crystal & space group & system & theory & remark & result & lab value \\
\hline
D03 Ta$_3$W & Fm-3m, no. 225 & - & r2SCAN & - & mean on-site force constant Φ$_{ii}$ of Ta 202 N/m; mean on-site force constant Φ$_{ii}$ of W 194 N/m & - \\
trigonal FeInF$_6$ & P-31c, no. 163 & - & r2SCAN+U and HSE06 & - & frequency of the most intense IR-active phonon 497 cm-1; I$_{IR}$ of the strongest band 783 km/mol; IR intensity summed over all modes 2561 km/mol; highest LO frequency of the IR-active modes 635 cm-1 & - \\
tetragonal Sr$_2$AlO$_4$ & I4/mmm, no. 139 & - & r2SCAN & - & calculated band gap 0.00 eV & - \\
SrCaO2 & I41/amd & electrons & r2SCAN+SOC & - & thermoelectric power at 300 K and a carrier density of 1e+18 cm⁻³ -464 μV/K; thermoelectric power at 300 K and a carrier density of 1e+19 cm⁻³ -275 μV/K; thermoelectric power at 300 K and a carrier density of 1e+20 cm⁻³ -135 μV/K; thermoelectric power at 300 K and a carrier density of 1e+21 cm⁻³ -41 μV/K & - \\
hexagonal NaNbSe$_2$ & P6$_3$/mmc, no. 194 & - & r2SCAN & - & highest lattice vibrational frequency 310 cm-1; highest zone-center longitudinal optical phonon frequency 310 cm-1; ⟨ω$_{ph}$⟩ 181 cm-1; Debye temperature from the first moment of the phonon density of states 347 K; widest gap in the phonon density of states 0 cm-1; phonon zero-point energy E$_{ZP}$ 33.6 meV atom⁻¹ & - \\
tungsten aluminum boride MAB phase & - & - & PBEsol+SOC & - & plasma frequency 3.2 eV; rms Fermi velocity 0.49 ×10⁶ m/s; N(E$_F$) for both spins 0.19 per eV per atom; total e–ph coupling constant 0.25; transport EPC parameter 0.25; median phonon energy weighted by α_tr²F(ω)/ω 20 meV & - \\
orthorhombic CaCl$_2$·2H$_2$O & Pbcn, no. 60 & - & r2SCAN+rVV10 & - & volume per atom 14.1 Å³ per atom & volume 14.76 Å³/atom (diffraction) \\
lead holmium sulfide PbHo₂S₄ & Pnma, No. 62 & - & r2SCAN & 4f levels left out & calculated direct band gap 2.70 eV & - \\
orthorhombic Ca$_2$Bi$_2$O$_7$ & Imma, no. 74 & - & r2SCAN & - & ⟨ε$_∞$⟩ 4.84 & - \\
monoclinic Be$_3$(PO$_4$)$_2$·2H$_2$O & C2/c, no. 15 & - & r2SCAN & - & 1D u$_{rms}$(Be) at 0 K 0.061 angstrom; 1D u$_{rms}$(H) at 0 K 0.149 angstrom; 1D u$_{rms}$(P) at 0 K 0.040 angstrom; 1D u$_{rms}$(O) at 0 K 0.060 angstrom & - \\
tetragonal SrRh$_2$Ge$_2$ & I4/mmm, no. 139 & - & r2SCAN & - & mean on-site force constant Φ$_{ii}$ of Sr 77 N/m; mean on-site force constant Φ$_{ii}$ of Rh 190 N/m; mean on-site force constant Φ$_{ii}$ of Ge 164 N/m & - \\
Mg6Bi2PN & Fm-3m & holes & HSE06+SOC & - & thermoelectric power at 300 K and a carrier density of 1e+18 cm⁻³ 374 μV/K; thermoelectric power at 300 K and a carrier density of 1e+19 cm⁻³ 189 μV/K; thermoelectric power at 300 K and a carrier density of 1e+20 cm⁻³ 62 μV/K; thermoelectric power at 300 K and a carrier density of 1e+21 cm⁻³ 38 μV/K & - \\
FeSnF6 & P-1 & - & r2SCAN+U & - & vib. free energy (50 K) 51 meV atom⁻¹; vib. free energy (100 K) 48 meV atom⁻¹; vib. free energy (200 K) 35 meV atom⁻¹; vib. free energy (298 K) 13 meV atom⁻¹; vib. free energy (600 K) -94 meV atom⁻¹; vib. free energy (1000 K) -293 meV atom⁻¹ & - \\
monoclinic barium azide & P2$_1$/m, no. 11 & conduction electrons & HSE06+SOC & - & largest ratio of power factor to scattering time at 300 K 5.8 ×10¹⁰ W/(m K² s); largest ratio of power factor to scattering time at 600 K 12 ×10¹⁰ W/(m K² s); largest ratio of power factor to scattering time at 900 K 20 ×10¹⁰ W/(m K² s) & - \\
La4N2Se2S & C2/m & - & r2SCAN+SOC & The undoped crystal's own electrons and holes change the coefficient by 10 μV/K or more up to 10¹⁸ per cm³ at 900 K, and the second set's often at heavier doping and lower temperature too. Those values hang on the gap, and on giving electrons and holes the same relaxation time. r2SCAN usually makes a gap too narrow. HSE06 gives these bands a gap of 1.62 eV & conductivity-to-relaxation-time ratio (undoped, most conductive direction, 600 K) 0.00010 ×10¹⁸ per Ω m s; conductivity-to-relaxation-time ratio (undoped, most conductive direction, 900 K) 0.0089 ×10¹⁸ per Ω m s; relaxation-time-normalized conductivity at 600 K (undoped, second-highest principal value) 8e-05 ×10¹⁸ per Ω m s; relaxation-time-normalized conductivity at 900 K (undoped, second-highest principal value) 0.0048 ×10¹⁸ per Ω m s; σ/τ (no doping, third principal direction, T = 600 K) 5.5e-05 ×10¹⁸ per Ω m s; σ/τ (no doping, third principal direction, T = 900 K) 0.0037 ×10¹⁸ per Ω m s & - \\
rhombohedral uranyl fluoride & R-3m, no. 166 & - & HSE06 & - & high-frequency relative permittivity 2.59; real part of the refractive index 1.61; refractive index anisotropy (Δn) 0.099; R (below E$_g$) 0.055; clamped-ion polarisability 6.35 Å³ per formula unit & - \\
hexagonal Tb$_2$OSeF$_2$ & P6$_3$/m, no. 176 & - & r2SCAN & - & dν/dP of the highest-wavenumber mode 4.0 cm-1/GPa; Grueneisen coefficient of the highest-lying vibrational mode 0.72; lowest mode Grüneisen parameter γ$_i$, excluding modes below 50 cm-1 0.5; incompressibility 99 GPa & - \\
tetragonal RhGa$_3$ & P4$_2$/mnm, no. 136 & - & r2SCAN+SOC & The undoped crystal's own electrons and holes change the coefficient by 10 μV/K or more up to 10²¹ per cm³ at 300 K, up to 10²¹ at 600 K and up to 10²¹ at 900 K, and the second set's often at heavier doping and lower temperature too. Those values, of which some even have their sign reversed, hang on the overlap, and on giving electrons and holes the same relaxation time. HSE06 gives these bands no gap & intrinsic Seebeck coefficient along the a axis at 300 K -25 μV/K; intrinsic Seebeck coefficient along the a axis at 600 K -47 μV/K; intrinsic Seebeck coefficient along the a axis at 900 K -64 μV/K; Seebeck tensor component S$_{cc}$ at 300 K without doping 26 μV/K; Seebeck tensor component S$_{cc}$ at 600 K without doping 40 μV/K; Seebeck tensor component S$_{cc}$ at 900 K without doping 38 μV/K & - \\
La(HCO2)3 & R3m & - & r2SCAN & signs depend on the cell's orientation & d15 coefficient -9.3 pC/N; d22 coefficient 5.1 pC/N; d31 coefficient 0.6 pC/N; d33 coefficient -3.6 pC/N & - \\
tetragonal AgZn$_2$InTe$_4$ & I-42m, no. 121 & p-type conduction & r2SCAN+SOC & The undoped crystal's own electrons and holes change the coefficient by 10 μV/K or more up to 10¹⁸ per cm³ at 900 K, and the second set's often at heavier doping and lower temperature too. Those values hang on the gap, and on giving electrons and holes the same relaxation time. r2SCAN usually makes a gap too narrow. HSE06 gives these bands a gap of 1.28 eV & thermoelectric power at 600 K and a carrier density of 1e+18 cm⁻³ 551 μV/K; thermoelectric power at 600 K and a carrier density of 1e+19 cm⁻³ 357 μV/K; thermoelectric power at 600 K and a carrier density of 1e+20 cm⁻³ 180 μV/K; thermoelectric power at 600 K and a carrier density of 1e+21 cm⁻³ 64 μV/K & - \\
monoclinic Mg$_3$ZnV$_8$O$_{16}$ & C2, no. 5 & - & r2SCAN+U & - & isochoric specific heat capacity (298 K) 0.641 J g⁻¹ K⁻¹ & - \\
orthorhombic ZrSnTe$_4$ & Cmc2$_1$, no. 36 & conduction electrons & r2SCAN+SOC & The undoped crystal's own electrons and holes change the coefficient by 10 μV/K or more up to 10¹⁹ per cm³ at 600 K and up to 10²⁰ at 900 K, and the second set's often at heavier doping and lower temperature too. Those values, of which some even have their sign reversed, hang on the gap, and on giving electrons and holes the same relaxation time. r2SCAN usually makes a gap too narrow. HSE06 gives these bands a gap of 0.50 eV & largest ratio of power factor to scattering time at 300 K 7.7 ×10¹⁰ W/(m K² s); largest ratio of power factor to scattering time at 600 K 17 ×10¹⁰ W/(m K² s); largest ratio of power factor to scattering time at 900 K 23 ×10¹⁰ W/(m K² s) & - \\
tetragonal Li$_3$AuO$_3$ & P4$_2$/mnm, no. 136 & - & HSE06 & - & high-frequency relative permittivity 3.74; real part of the refractive index 1.93; refractive index anisotropy (Δn) 0.336; R (below E$_g$) 0.101; clamped-ion polarisability 8.42 Å³ per formula unit & - \\
rhombohedral CuMg$_2$Co$_3$O$_8$ & R3m, no. 160 & - & r2SCAN+U & may be too low, without LO-TO splitting & highest lattice vibrational frequency 734 cm-1 & - \\